DFT results

According to AM05, tetragonal spinel ZnMn<sub>2</sub>O<sub>4</sub> has an average volume per atom of 10.6 A^3/atom. Experimentally, it has a volume of 10.80 Å³/atom (diffraction).

According to revTPSS, B2 RuAl has an average volume per atom of 13.2 A^3/atom. When it is measured, the volume is 13.39 Å³/atom (diffraction).